DFT results

compound, space group, system, observed, functional, remark, atomic volume [Å³ per atom]
ordered Cd0.25Zn0.75S0.75Se0.25, P3m1, -, -, LDA, -, 20.4
Zr2NbSi2, P4/mbm, -3.6% uniaxial strain along [110], -, MACE-MPA-0 (machine-learned potential), -, 17.4
LiAuF2, R-3m, -, -, mBEEF, -, 11.9
C4H10Cl2N10Zn, C2/c, +3.6% (001) biaxial strain, "unstrained C4H10Cl2N10Zn (C2/c): volume 11.06 Å³/atom (120 K, diffraction)", r²SCAN+D3(BJ), -, 11.2
Ag1 In5, Cmmm, -, -, PET-OMat-S (machine-learned potential), doubtful: it relaxed to a cell whose proportions differ from the given one's by over 8%, 25.6
Al1 Cu4 Pt2, R3m, -, -, EAM (force field), -, 13.5
As4 Ca1 Mg5, P-3m1, +2% (0001) biaxial strain, -, HSE, -, 22.8
Pd5 Pt1, P-62m, -, -, BEEF-vdW, -, 15.8
C18H10Cl2, P-1, under 2 GPa pressure, "C18H10Cl2 (P-1) at ambient pressure: volume 10.80 Å³/atom (293 K, diffraction)", r²SCAN+D3(BJ)-ATM, -, 9.3
ordered Ga0.4Al0.6P, R3m, uniaxial [11-20] strain of +3.6%, -, r²SCAN, -, 20.8
Co2 Mo4 Ni1 Ru1, Pmm2, -, -, r²SCAN, -, 13.2
Mo5 Ta1 Ti2, P4/mmm, -, -, EAM (force field), -, 16.2
PbMgSn3Se2Te3, Amm2, +1% biaxial strain in the (001) plane, -, r²SCAN, -, 30.5
ordered RuCu2Al2.5In1.5, C2, -, -, GGA-PBEsol, -, 16.0
Ca3 Ga1 In2 Mg3, P-62m, -, -, r²SCAN, -, 26.3
ordered Sn0.5Si0.5O2, Cc, -, -, PET-OMAD-S (machine-learned potential), -, 17.2
Bi1 Y1, Pm-3m, -, -, LDA, -, 27.1
Ag3 Al1 F8, C222, -, -, GGA-PBEsol, -, 15.4
ordered Hf0.5Ti0.5Pd2, Cmmm, -, -, PET-OMat-S (machine-learned potential), -, 16.4
Al1 Lu1 Se4 Zn1, I-4, -, -, GGA-PBEsol, -, 26.4
ordered CuGaS0.5Te1.5, P1, "P1 site ordering, fraction of unlike pairs = 50%", -, MACE-MPA-0 (machine-learned potential), -, 25.9
Ca1 O6 Se1 Si1, P312, -, -, r²SCAN, -, 11.0
MoCo4Al5, P4/mmm, -1.2% biaxial strain in the (001) plane, -, r²SCAN, -, 12.0
Ni1 Te4 Ti2, C2/m, -, -, GGA-PBEsol, -, 21.7